Computed values

## Sc₂O₃ (Pbca), +3.6% (100) biaxial strain
PBEsol results
remark: doubtful: the result may have an error that comes from the set-up or the analysis
electron effective mass: 2.70 mₑ

## BiAg₂SbS₂Cl₄ (Amm2)
BEEF-vdW results
electron effective mass: 0.39 mₑ

## Ge₂SnCl₇F (Cm)
LDA results
electron effective mass: 0.73 mₑ

## Ge2Bi2Te5 (P1), P1 order with 61% unlike pairs
LDA results
electron effective mass: 0.13 mₑ

## t-HfO₂, uniaxial strain ∥ [110]: +1.6%
WC results
electron effective mass: 0.80 mₑ

## Hg₃SbI₃ (Pm)
PBEsol results
remark: doubtful: the gap is so narrow that the bands may be inverted
electron effective mass: 0.05 mₑ

## H₄Hg₂N₂BrCl (Pmm2), -1.2% (001) biaxial strain
PBEsol results
electron effective mass: 0.56 mₑ

## SiCl₄ (I4̄3m), at 1 GPa
r2SCAN+rVV10 results
electron effective mass: 0.74 mₑ

## Sr2ZrHfO6 (C2/m)
PBEsol results
electron effective mass: 0.60 mₑ

## Ba₃SSe₂ (Immm), [001]–[100] shear strain: +3%
PBEsol results
remark: doubtful
electron effective mass: 0.41 mₑ

## BiLaRb₂S₄ (P2/m), at 1 GPa
r²SCAN results
electron effective mass: 0.42 mₑ

## C₆H₄F₈N₂O₆ (P1̄), at 2 GPa
r2SCAN+D3(BJ) results
remark: doubtful
electron effective mass: 6.59 mₑ

## LiFeBr2I2 (C2), -0.75% biaxial strain in the (001) plane
vdW-DF2 results
electron effective mass: 6.53 mₑ

## bismuthinite (Bi2S3) (Pnma), +3% biaxial strain in the (100) plane, other dimensions held
rev-vdW-DF2 results
electron effective mass: 0.41 mₑ
measured: Bi2S3 (Pnma): electron mass 0.76 m_e (polycrystal, 3.4e+19 carriers per cm³, 295 K)

## PtSrO₃ (P6₃22), using the CaPtO₃ cell parameters
PBEsol results
remark: doubtful
electron effective mass: 1.85 mₑ

## AgRaSF (P4/nmm)
HSE06 results
electron effective mass: 0.30 mₑ

## BeZn4Se3Te2 (Imm2)
r²SCAN results
electron effective mass: 0.15 mₑ

## Ta₃Pb₄NaO₁₂ (Im3̄m)
r2SCAN+rVV10 results
electron effective mass: 0.28 mₑ

## Mg4SiGe3P2As6 (P1)
GLLB-SC results
electron effective mass: 0.64 mₑ

## RhHfLiGe (F4̄3m)
TASK results
remark: doubtful
electron effective mass: 0.62 mₑ

## Sn₃TiS₇Se (R3m), ε = +2% along [0001], all other strain components zero
PBEsol results
electron effective mass: 0.63 mₑ

## ordered AlSb₀.₈₇₅As₀.₁₂₅ (Fmm2)
HSE06 results
remark: doubtful
electron effective mass: 0.27 mₑ

## K₃Cs₃H₄F₂ (C2)
HSE12s results
remark: doubtful
electron effective mass: 0.78 mₑ

## PbSr₂S₃ (Immm)
HSE06 results
electron effective mass: 0.25 mₑ

## C₁₂H₂₈NiP₂Se₄ (P2₁/c), at 6 GPa
HSE06 results
electron effective mass: 1.92 mₑ

## Cs₂Te₃ (Cmc2₁), uniaxial strain ∥ [100]: -1%
SCAN results
electron effective mass: 0.43 mₑ

## Hf₄Ba₅O₁₃ (I4/mmm), uniaxial strain ∥ [001]: -1%
r²SCAN results
electron effective mass: 0.51 mₑ

## C₈H₈Br₄ (P2₁/c), +1.5% (001) biaxial strain
HSE06+D3 results
electron effective mass: 2.86 mₑ

## Sr3Lu2O5Te (P4/mmm)
SCAN results
electron effective mass: 0.38 mₑ

## Yb₂H₃Br (P3̄m1)
vdW-DF-cx+U+SOC results
electron effective mass: 0.40 mₑ

## SeO3 (Cmcm), at 2 GPa
LDA results
remark: doubtful: it relaxed to a cell whose proportions differ from the given one's by over 8%
electron effective mass: 0.52 mₑ

## CdNaAsO₄ (I4̄)
HSE06 results
electron effective mass: 0.45 mₑ